{"compound": "Ni2Gd2O5", "space_group": "Pna2_1, orthorhombic", "method": "r2SCAN+U", "formation energy [eV/atom]": -2.5}
{"compound": "FePO4", "space_group": "P-1, triclinic", "observed": "FePO4 (Pnma): ordered moment 4.15 μB (for Fe, at 2 K, by neutron diffraction, on a powder)", "method": "r2SCAN+U", "largest atomic moment [μB]": 3.48, "magnetisation [T]": 0.00, "lead of parallel spins over the best other order [meV per magnetic atom]": -6}
{"compound": "Mg2BaTe3", "space_group": "C2/m, monoclinic", "method": "r²SCAN", "volume [Å³/atom]": 38}
{"compound": "OsCa2H6", "space_group": "Fm-3m, cubic", "method": "r²SCAN", "energy to give off H2 [eV per molecule]": 2.12, "mass that the first step gives off as H2 [%]": 2.19}
{"compound": "BaNa2SiO4", "space_group": "P2_1/m, monoclinic", "method": "HSE06", "computed band gap [eV]": 5.3}
{"compound": "Al2CuPN4", "space_group": "I-42m, tetragonal", "system": "(213) surface plane", "method": "r²SCAN", "remark": "may be polar", "surface energy [J/m2]": 2.5}
{"compound": "GeS2", "space_group": "I4_1/a, tetragonal", "observed": "GeS2 (I-42d): volume 22.88 Å³/atom (diffraction)", "method": "HSE06", "volume [Å³/atom]": 64}
{"compound": "TiCa3OS4", "space_group": "Cmcm, orthorhombic", "method": "r²SCAN", "density [g/cm³]": 2.70, "energy above competing phases [meV/atom]": 89, "cohesive energy [eV/atom]": 5.20, "states at Fermi level [per eV per atom]": 0.06}
{"compound": "Ca3RuCu2", "space_group": "I41/amd", "method": "r²SCAN", "formation energy [eV/atom]": 0.2}
{"compound": "Ta5LaN4", "space_group": "Pca2_1, orthorhombic", "method": "r²SCAN", "density [g/cm³]": 12.51, "energy above competing phases [meV/atom]": 103, "cohesive energy [eV/atom]": 7.41, "states at Fermi level [per eV per atom]": 0.35}
{"compound": "CuFeO(OH)2F", "space_group": "P1", "method": "LDA+U, by the generalised Bloch theorem", "gain of a spin spiral over the lowest collinear order, by the generalised Bloch theorem [meV per magnetic atom]": 3.3, "period of the spin spiral, by the generalised Bloch theorem [Å]": 11}
{"compound": "ScBe3N3", "space_group": "P6_3/mmc, hexagonal", "method": "r²SCAN", "net magnetic moment [μB/atom]": 0.0}
{"compound": "MgCu2-type Ni2Y", "system": "(211) surface plane, no spin", "method": "r²SCAN", "surface energy [J/m2]": 1.7}
{"compound": "Ir2RuMn3Si3", "space_group": "Amm2, orthorhombic", "method": "r²SCAN", "shear modulus [GPa]": 90, "Young's modulus [GPa]": 233}
{"compound": "Zn3TeSe2", "space_group": "Imm2", "system": "(010) surface", "method": "r2SCAN+rVV10", "surface energy [J/m2]": 0.5}
{"compound": "Ti3Fe3N", "space_group": "Fd-3m", "method": "r²SCAN", "density [g/cm³]": 6.26, "energy above competing phases [meV/atom]": 7, "cohesive energy [eV/atom]": 5.42, "states at Fermi level [per eV per atom]": 0.47}
{"compound": "LiOH", "space_group": "P4/nmm", "observed": "density 1.46 g/cm³ (293 K)", "method": "SCAN", "density [g/cm³]": 1.52}
{"compound": "Ga2ZnMgO5", "space_group": "Pna2_1, orthorhombic", "system": "no spin", "method": "r2SCAN+U", "density [g/cm³]": 5.64}
{"compound": "VTa2N5", "space_group": "C2/m, monoclinic", "method": "r²SCAN", "density [g/cm³]": 8.29, "energy above competing phases [meV/atom]": 92, "cohesive energy [eV/atom]": 6.66, "states at Fermi level [per eV per atom]": 0.08}
{"compound": "NiCrC", "space_group": "Pmm2, orthorhombic", "method": "r²SCAN", "net magnetic moment [μB/atom]": 0.2}
{"compound": "Cu5Zr3", "space_group": "P-1, triclinic", "method": "r²SCAN", "net magnetic moment [μB/atom]": 0.0}
{"compound": "Cu3Hf2Li3", "space_group": "P4/mmm, tetragonal", "method": "r²SCAN", "bulk modulus [GPa]": 33}
{"compound": "Ni2Ca2O5", "space_group": "Pbam, orthorhombic", "method": "r²SCAN", "largest atomic moment [μB]": 0.79, "magnetisation [T]": 0.00, "size of the spin polarisation at Fermi level [%]": 0.00, "lead of parallel spins over the best other order [meV per magnetic atom]": -9}
{"compound": "V5Te4", "space_group": "C2/m, monoclinic", "method": "r2SCAN+rVV10", "volume [Å³/atom]": 22}